Calculated properties

Cu2CoAl3 in P4/mmm
functional: DFT (LDA)
magnetic moment: 0.04 μB/atom

Ta4Mo3 in C2/m, +1% biaxial strain in the (001) plane
functional: DFT-r2SCAN
longest distance from Mo to its first shell of neighbours: 2.864 Å
strain normal to the (001) plane: -0.856 %

C18H8N4O2 in C2/m, 4 GPa
functional: r2SCAN+D4
hole mass (harmonic mean over directions): 1.621 m_e

α-GeTe in R3m
functional: DFT-r2SCAN
volume: 27.9 Å³/atom
experiment: GeTe (Fm-3m): volume = 27.16 Å³/atom (diffraction)

BaAlBO3F2 in P63/m, at 4 GPa
functional: HSE06+BSE
binding energy of the lowest direct exciton: 1.768 eV
energy of the lowest bright exciton: 7.794 eV
refractive index at 589 nm with excitons: 1.727

TiAl7 in Fm-3m, (001)-plane biaxial strain: +2%
functional: DFT-HSE06
density of states within about 0.2 eV of the Fermi level: 0.540 states/eV per atom
energy relative to the unstrained cell: 3.262 meV/atom
mean in-plane stress, positive in tension: 2.215 GPa

BaMn2Sn2 in I4/mmm
functional: vdW-DF-cx
magnetic moment: 0.00 μB/atom

In2SnTe in I-42d
functional: DFT-HSE06
calculated band gap: 0.25 eV

BaAu2VSe4 in I222, ferromagnetic order
functional: DFT-PBEsol
volume: 25.9 Å³/atom

C6H2Cl2O4 in P21/c, at 1.5 GPa
functional: rVV10
electron effective mass: 2.94 m_e

χ-WCo3, (0001)-plane biaxial strain: -2.4%
functional: DFT-PBEsol
remark: doubtful
energy relative to the unstrained cell: 28.23 meV/atom

HgZn2S2Se in R3m
functional: EV93
calculated smallest direct gap: 0.690 eV

WTi2O6 in P-31m
functional: TM
volume: 10.6 Å³/atom

NbSnS2Se2 in C2/m, +3% shear strain between [010] and [001]
functional: rVV10
calculated band gap: 0.00 eV

HfTi4N5 in I4/mmm, uniaxial [110] strain of +2.25%
functional: DFT-PBEsol
volume: 9.9 Å³/atom

CsAlS2 in C2/c
functional: PET-OMAD-S (machine-learned potential)
volume: 30.0 Å³/atom

RuPtAgAl in F-43m
functional: HSEsol
remark: doubtful: the average over energy may be far from the value at the Fermi level itself, and can even change the other way
density of states within about 0.2 eV of the Fermi level: 0.563 states/eV per atom

V4C2SnGe in P-6m2
functional: SCAN
remark: doubtful: the average over energy may be far from the value at the Fermi level itself, and can even change the other way
density of states within about 0.2 eV of the Fermi level: 0.664 states/eV per atom

ε-Co3N, (10-10)-plane biaxial strain: +1.6%
functional: HSEsol
magnetic moment: 1.00 μB/atom

Ti2Ni2SiGe in P21/m
functional: DFT-r2SCAN
remark: doubtful: the average over energy may be far from the value at the Fermi level itself, and can even change the other way
density of states within about 0.4 eV of the Fermi level: 0.483 states/eV per atom

K2CoTe2 in Ibam, ferromagnetic order
functional: DFT-PBEsol
magnetic moment: 0.58 μB/atom

Nb3WSi2C6 in P3m1, shear strain of +1.5% between the [11-20] and [0001] directions
functional: DFT-PBEsol
energy relative to the unstrained cell: 0.288 meV/atom
shear stress: 0.535 GPa

In5GaAs3Sb3 in P3m1
functional: DFT-r2SCAN
formation energy: -0.27 eV/atom

AgCuCl6 in R-3, at 4.5 GPa
functional: PBEsol+DMFT
largest lasting moment of a d shell in the paramagnet: 0.000 μB
largest instantaneous moment of a d shell: 0.283 μB